Calculated properties

Calculations on a neutral In-on-Sc antisite in YSc2In2N5 [C2/m] (30-atom cell, from the pure elements) with MACE-MPA-0 (machine-learned potential) yield a formation energy of 4.37 eV.

With DFT-PBE, we obtain for the (0 0 1) face of Pd-Ag compound PdAg2 [Immm] (8.6 Å film) a density of states at the Fermi level of 0.279 states/eV per atom.

Calculations on the (11-20) face of Al2NP [P3m1] (3.5 Å film) with DFT-PBE yield a mean distance to the nearest neighbour of 1.918 Å, a distance between the film's outermost nuclei of 2.774 Å and a shortest distance between two atoms of 1.785 Å.

With PET-OMat-S (machine-learned potential), we obtain for the (0 1 0) face of Ni2GeSi [Pmn21] (10.5 Å film) a surface energy of 1.54 J/m².

Calculations on Ge2SiC [Pmm2] with DFT-PBE yield a density of states within about 0.4 eV of the Fermi level of 0.231 states/eV per atom.

With PET-OMat-S (machine-learned potential), we obtain for PZT 50/50 [I4mm] a volume of 14.1 Å³ per atom.

Calculations on InGa2AlP4 (indium gallium aluminum phosphide) [Cm] with MACE-MPA-0 (machine-learned potential) yield a formation energy of -0.41 eV per atom.

Calculations on neutral interstitial carbon in LaFeSi (lanthanum iron silicide) [P4/nmm] (24-atom cell) with DFT-PBE yield a largest shift of a host atom of 0.229 Å.

With rSCAN, we obtain for a neutral antimony-site vacancy in antimony sulfide iodide [Pnma] (24-atom cell) a calculated widest gap near the Fermi level of 1.601 eV and a calculated gap between filled and empty levels of 0.000 eV. In experiments on undoped SbSI (paraelectric orthorhombic Pnma), the band gap is 1.89 eV (single crystal, 300 K, optical absorption spectroscopy).

With DFT-r2SCAN, we obtain for a neutral indium-site vacancy (site 2 of 2) in InGaAs2 (indium gallium arsenide) [P-4m2] (24-atom cell, from the pure elements) (remark: doubtful: it includes the strain energy of another functional's geometry) a formation energy of 3.77 eV.

Calculations on LaYAl2O6 (lanthanum yttrium aluminum oxide) [R32] with DFT (LDA) yield an electron effective mass of 1.29 electron masses.

Calculations on a two-dimensional crystal of Si2AsP with RPBE (remark: doubtful) yield an electron affinity of 3.74 eV.